{"formula": "Li2ZrMoO6", "sg": "R3, No. 146", "xc": "PBEsol", "volume [Å³ per atom]": 11.1}
{"formula": "Ta2VAl9", "sg": "Fmmm, No. 69", "xc": "MACE-MPA-0 (machine-learned potential)", "formation energy [eV per atom]": -0.31}
{"formula": "Na2As2SnS6", "sg": "P-3", "xc": "PBEsol", "volume [Å³ per atom]": 22.3}
{"formula": "GeO2", "sg": "P3121", "case": "at 6 GPa", "xc": "PBE", "volume [Å³ per atom]": 12.4, "observed": "GeO2 (P42/mnm) at ambient pressure: volume = 9.21 Å³/atom (diffraction)"}
{"formula": "TiO2", "sg": "Pbcn", "case": "on the lattice of GeO2", "xc": "LDA", "mean electronic relative permittivity": 7.484, "long-wavelength refractive index (mean over directions)": 2.736, "observed": "unstrained TiO2 (anatase, I41/amd): refractive index = 2.52; unstrained TiO2 (rutile, P42/mnm): electronic permittivity = 7"}
{"formula": "ordered Zr0.75Ti0.25Fe2", "sg": "R3m, No. 160", "xc": "PBE", "largest spin moment on one atom [μB]": 1.900}
{"formula": "Pb3ZrTi2O9", "sg": "P4mm, No. 99", "xc": "LDA", "hole mass (harmonic mean over directions) [m_e]": 0.478}
{"formula": "Cd3F2Br2Cl2", "sg": "Fmmm, No. 69", "xc": "WC", "computed smallest direct gap [eV]": 2.132}